Calculated properties

Formula, Space group, measured, Functional, Remark, Cell volume per atom [Å3/atom]
TiZr2SiO8, "I-4m2, tetragonal", -, MACE-MPA-0 (machine-learned potential), -, 12.1
WMoZr2O10, "Cm, monoclinic", -, GGA-PBEsol, -, 13.6
AlGa2In2Sb5, "C2221, orthorhombic", -, GGA-PBEsol, -, 31.1
CoIrSi2, "P21, monoclinic", -, r²SCAN, -, 12.0
SnSi11, "P1, triclinic", -, PET-OMAD-S (machine-learned potential), -, 21.0
Ca3AsPO8, "R3m, rhombohedral", -, PBEsol+D3(BJ), -, 11.6
V2Mn2O7, "C2/m, monoclinic", volume 12.85 Å³/atom (diffraction), GGA-PBEsol, -, 12.0
Zr3HfSe8, "C222, orthorhombic", -, PET-OMAD-S (machine-learned potential), -, 25.0
InZnScO4, "R3m, rhombohedral", -, MACE-MPA-0 (machine-learned potential), -, 13.1
fluorite-type CoSi2, -, volume 12.87 Å³/atom (diffraction), GGA-PBEsol, -, 12.5
Y3Si2I, P-3m1, -, PET-OMat-S (machine-learned potential), -, 27.7
quartz (SiO2), "P3121, trigonal", volume 12.58 Å³/atom (diffraction), rigid-ion Morse (force field), -, 12.7
Ru2PAs, Pmn21, -, GGA-PBEsol, -, 14.0
Zn4Mg3LiCa2Ba2, "Pm, monoclinic", -, SevenNet-0 (machine-learned potential), -, 26.8
ZrHfBr8, "P2, monoclinic", -, PBE+D3(BJ), -, 32.2
VYAs4, "Pmn21, orthorhombic", -, DFT-LDA, -, 17.8
ScNbN2O, Cmmm, -, GGA-PBE, -, 16.5
HfZrAs4, Pmn21, -, GGA-PBEsol, -, 18.5
MoSeS, "P-3m1, trigonal", -, PBE+D3(BJ), -, 18.5
Pb4S3Se, R-3m, -, PET-MAD-S 1.6 (machine-learned potential), -, 27.5
AuYH2O4, "Pm, monoclinic", -, MACE-MPA-0 (machine-learned potential), -, 11.1
Cs2LiInCl6, R-3m, volume 28.02 Å³/atom (diffraction), SevenNet-0 (machine-learned potential), -, 29.7
SrPb2F6, P-3m1, -, GGA-PBEsol, doubtful, 16.7
AlSc3, "Pm-3m, cubic", -, PET-OMat-S (machine-learned potential), -, 21.8
NiCoHfSi2, "C2/m, monoclinic", -, GGA-PBEsol, -, 13.1
PbCdRh2Ge2, "Cm, monoclinic", -, SevenNet-0 (machine-learned potential), -, 18.7
Ga3PAs2, "I-4m2, tetragonal", -, PBEsol+D3, -, 21.8
CrB-type YbSi, Cmcm, -, GGA-PBEsol, -, 22.3
PtSnS2Se2, "P2/m, monoclinic", -, PET-OMat-S+D3(BJ) (machine-learned potential), -, 21.4
TiO2, P42/nmc, TiO2 (P42/mnm): volume 10.38 Å³/atom (diffraction), GGA-PBEsol, -, 9.7
Al3Ni, "C2/m, monoclinic", -, vdW-DF-cx, -, 14.5
NbTaLiKO6, "R3, rhombohedral", -, MACE-MPA-0+D3(BJ) (machine-learned potential), -, 12.5